Computed values

Crystal	Symmetry	System	Method	Atomic volume [Å^3/atom]	lab value
NpPd2Si2	#139	-	DFT (PBE)	17.2	-
Cs2LiGdCl6	#225	-	r2SCAN+rVV10	28.4	-
FeTa3O2	Cmcm	no spin	DFT (PBE)	12.4	-
Mo2N	Pnnm	-	DFT (PBE)	12.2	Mo2N (I41/amd): volume 11.76 Å³/atom (diffraction)
BaCaMo2O8	#13	-	hybrid DFT (HSE06)	14.9	-
brannerite-type CeTi2O6	-	-	DFT (PBE)	12.7	CeTi2O6 (C2/c): volume 12.28 Å³/atom (diffraction)
CaGe2O5	P-1	-	DFT (r2SCAN)	11.4	volume 11.35 Å³/atom (diffraction)
ZrIBr	#62	-	r2SCAN+rVV10	28.9	-
Mg2GeSe4	#121	-	r2SCAN+rVV10	27.1	-
NbVF7	#146	-	r2SCAN+U	13.3	-
Ni5Sb	#189	-	DFT (r2SCAN)	11.8	-
PtAs2O6	P-31m	-	DFT (r2SCAN)	10.8	-
FeO(OH)	I4/m	-	r2SCAN+U	10.5	FeO(OH) (Cmc21): volume 9.31 Å³/atom (diffraction)
HfPt4	#123	-	DFT (r2SCAN)	15.9	-
CsCdBr3	#74	-	r2SCAN+rVV10	33.1	CsCdBr3 (P63mc): volume 34.87 Å³/atom (293 K, diffraction)
Li2LuYO4	#4	-	hybrid DFT (HSE06)	12.6	-